* K5Te3 [P-1], tellurium-site arsenic (10-fold site), 1 out of 12: r2SCAN (remark: doubtful: it includes the strain energy of another functional's geometry) substitution energy 2.49 eV
* Cr3Si-type Mo3Os, neutral molybdenum-site vacancy, supercell size: 32 atoms: r2SCAN density of states within about 0.4 eV of the Fermi level 0.899 states/eV per atom
* TiSnO4 (0 1 0) surface [Cmmm], 13.3 Å thin film: PBEsol electron affinity 5.49 eV
* Ga3AsN2 [Cmc21]: r2SCAN mean distance from As to its 4 nearest neighbours 2.406 Å
* hexagonal Ta5Si3, neutral tantalum-site vacancy (8-fold site), supercell size: 32 atoms: r2SCAN density of states within about 0.4 eV of the Fermi level 0.605 states/eV per atom
* theta-TaN [P-6m2]: PBEsol volume 10.6 Å³ per atom; vs experiment: volume 10.78 Å³/atom (diffraction)
* C [R-3m], free-standing 2D crystal, 2L: rev-vdW-DF2 lowest optical phonon at the zone centre (negative if imaginary) -33.63 cm⁻¹
* Ti2TaAl3 (1 1 0) surface [Pmmm], 9.2 Å thin film: RPBE (remark: doubtful: it includes the strain energy of another functional's geometry) surface energy 1.74 J/m²